DFT results

TiTa2B2 (P4/mbm) was studied in r²SCAN+DMFT at 600 K with a fixed double counting, paramagnetic, where its DMFT gap in the paramagnetic phase equals 0.0 eV, its effective mass enhancement from dynamical mean-field theory equals 1.08, its Sommerfeld coefficient γ per formula unit from DMFT equals 7.7 mJ/(mol K²), its highest DMFT-calculated instantaneous local moment along the quantization axis equals 1.57 Bohr magnetons and its largest long-lived local moment of the paramagnet along a single axis from dynamical mean-field theory equals 0.16 Bohr magnetons.
cubic Laves phase YCo₂ (Fd3̄m) was studied in r²SCAN+DMFT at 600 K with a fixed double counting, paramagnetic, where its DMFT gap in the paramagnetic phase equals 0.0 eV. In the lab, YCo2 (Fd-3m) shows a band gap of 0 eV (a metal, no gap).
orthorhombic Fe₅Ga₃ (Cmmm) was studied in r²SCAN+DMFT at 600 K with a fixed double counting, paramagnetic, where its DMFT gap in the paramagnetic phase equals 0.0 eV, its highest DMFT-calculated instantaneous local moment along the quantization axis equals 2.39 Bohr magnetons and its largest long-lived local moment of the paramagnet along a single axis from dynamical mean-field theory equals 1.96 Bohr magnetons.
Within PBEsol+DMFT at 600 K with a fixed double counting, paramagnetic, orthorhombic Fe₃Al₂Si₄ (Cmcm) is found to have a DMFT gap in the paramagnetic phase of 0.0 eV, an effective mass enhancement from dynamical mean-field theory of 1.26, a Sommerfeld coefficient γ per formula unit from DMFT of 8.4 mJ/(mol K²), an instantaneous local moment (DFT+DMFT) of 1.621 Bohr magnetons and a long-lived local magnetic moment (DMFT) of 0.13 Bohr magnetons.
Ru5ZnSi4 (R-3m) (double counting: fixed, bands: pbesol, kelvin: 600) was studied in PBEsol+DMFT at 600 K with a fixed double counting, paramagnetic, where its DMFT gap in the paramagnetic phase equals 0.0 eV, its effective mass enhancement from dynamical mean-field theory equals 1.09, its Sommerfeld coefficient γ per formula unit from DMFT equals 6.8 mJ/(mol K²), its long-lived local magnetic moment (DMFT) equals 0.06 Bohr magnetons and its instantaneous local moment (DFT+DMFT) equals 1.395 Bohr magnetons.
tetragonal Nb₃Se₂ (I4/mmm) was studied in PBEsol+DMFT at 600 K with a fixed double counting, paramagnetic, where its DMFT gap in the paramagnetic phase equals 0.0 eV, its effective mass enhancement from dynamical mean-field theory equals 1.09, its Sommerfeld coefficient γ per formula unit from DMFT equals 4.5 mJ/(mol K²), its instantaneous local moment (DFT+DMFT) equals 1.719 Bohr magnetons and its long-lived local magnetic moment (DMFT) equals 0.08 Bohr magnetons.
tetragonal MnCo₅Al₄ (P4/mmm) was studied in r²SCAN+DMFT at 600 K with a fixed double counting, paramagnetic, where its DMFT gap in the paramagnetic phase equals 0.0 eV, its highest DMFT-calculated instantaneous local moment along the quantization axis equals 3.54 Bohr magnetons and its largest long-lived local moment of the paramagnet along a single axis from dynamical mean-field theory equals 3.33 Bohr magnetons.
rhombohedral Ti₃V₂Mn₃ (R3m) (double counting: fixed, bands: r2scan, kelvin: 600) was studied in r²SCAN+DMFT at 600 K with a fixed double counting, paramagnetic, where its DMFT gap in the paramagnetic phase equals 0.0 eV, its largest long-lived local moment of the paramagnet along a single axis from dynamical mean-field theory equals 1.31 Bohr magnetons and its highest DMFT-calculated instantaneous local moment along the quantization axis equals 2.22 Bohr magnetons.
orthorhombic YCo₂B₆ (Immm) was studied in PBEsol+DMFT at 600 K with a fixed double counting, paramagnetic, where its DMFT gap in the paramagnetic phase equals 0.0 eV, its effective mass enhancement from dynamical mean-field theory equals 1.20, its Sommerfeld coefficient γ per formula unit from DMFT equals 7.2 mJ/(mol K²), its highest DMFT-calculated instantaneous local moment along the quantization axis equals 1.42 Bohr magnetons and its largest long-lived local moment of the paramagnet along a single axis from dynamical mean-field theory equals 0.11 Bohr magnetons.
orthorhombic NdNiAl₄ (Cmcm) was studied in r²SCAN+DMFT at 600 K with a fixed double counting, paramagnetic (remark: 4f levels left out; 4f moments left out), where its DMFT gap in the paramagnetic phase equals 0.0 eV, its effective mass enhancement from dynamical mean-field theory equals 1.00, its Sommerfeld coefficient γ per formula unit from DMFT equals 4.0 mJ/(mol K²), its highest DMFT-calculated instantaneous local moment along the quantization axis equals 0.91 Bohr magnetons and its largest long-lived local moment of the paramagnet along a single axis from dynamical mean-field theory equals 0.00 Bohr magnetons.
Ti4SiN2 (Cmcm) was studied in PBEsol+DMFT at 600 K with a fixed double counting, paramagnetic, where its DMFT gap in the paramagnetic phase equals 0.0 eV, its effective mass enhancement from dynamical mean-field theory equals 1.18, its Sommerfeld coefficient γ per formula unit from DMFT equals 10.7 mJ/(mol K²), its highest DMFT-calculated instantaneous local moment along the quantization axis equals 1.55 Bohr magnetons and its largest long-lived local moment of the paramagnet along a single axis from dynamical mean-field theory equals 0.11 Bohr magnetons.
Within r²SCAN+DMFT at 600 K with a fixed double counting, paramagnetic, ZrNbSn (I4/mmm) is found to have a DMFT gap in the paramagnetic phase of 0.0 eV, an effective mass enhancement from dynamical mean-field theory of 1.05, a Sommerfeld coefficient γ per formula unit from DMFT of 4.1 mJ/(mol K²) and an instantaneous local moment (DFT+DMFT) of 1.701 Bohr magnetons.
Within PBEsol+DMFT at 600 K with a fixed double counting, paramagnetic, tetragonal LiIrSn₄ (I4/mcm) is found to have a DMFT gap in the paramagnetic phase of 0.0 eV, an effective mass enhancement from dynamical mean-field theory of 1.03, a Sommerfeld coefficient γ per formula unit from DMFT of 3.9 mJ/(mol K²), a highest DMFT-calculated instantaneous local moment along the quantization axis of 1.24 Bohr magnetons and a largest long-lived local moment of the paramagnet along a single axis from dynamical mean-field theory of 0.07 Bohr magnetons.
Ag3TiTe4 (P-43m) was studied in PBEsol+DMFT at 600 K with a fixed double counting, paramagnetic, where its DMFT gap in the paramagnetic phase equals 0.0 eV, its effective mass enhancement from dynamical mean-field theory equals 1.03, its Sommerfeld coefficient γ per formula unit from DMFT equals 24.3 mJ/(mol K²), its highest DMFT-calculated instantaneous local moment along the quantization axis equals 1.61 Bohr magnetons and its largest long-lived local moment of the paramagnet along a single axis from dynamical mean-field theory equals 0.10 Bohr magnetons.
WFe2 (I4/mmm) (double counting: fixed, bands: r2scan, kelvin: 600) was studied in r²SCAN+DMFT at 600 K with a fixed double counting, paramagnetic, where its DMFT gap in the paramagnetic phase equals 0.0 eV, its largest long-lived local moment of the paramagnet along a single axis from dynamical mean-field theory equals 1.32 Bohr magnetons and its highest DMFT-calculated instantaneous local moment along the quantization axis equals 2.06 Bohr magnetons.
tetragonal Mn₁₃Si₃ (P4mm) was studied in PBEsol+DMFT at 600 K with a fixed double counting, paramagnetic, where its DMFT gap in the paramagnetic phase equals 0.0 eV, its highest DMFT-calculated instantaneous local moment along the quantization axis equals 3.10 Bohr magnetons and its largest long-lived local moment of the paramagnet along a single axis from dynamical mean-field theory equals 2.59 Bohr magnetons.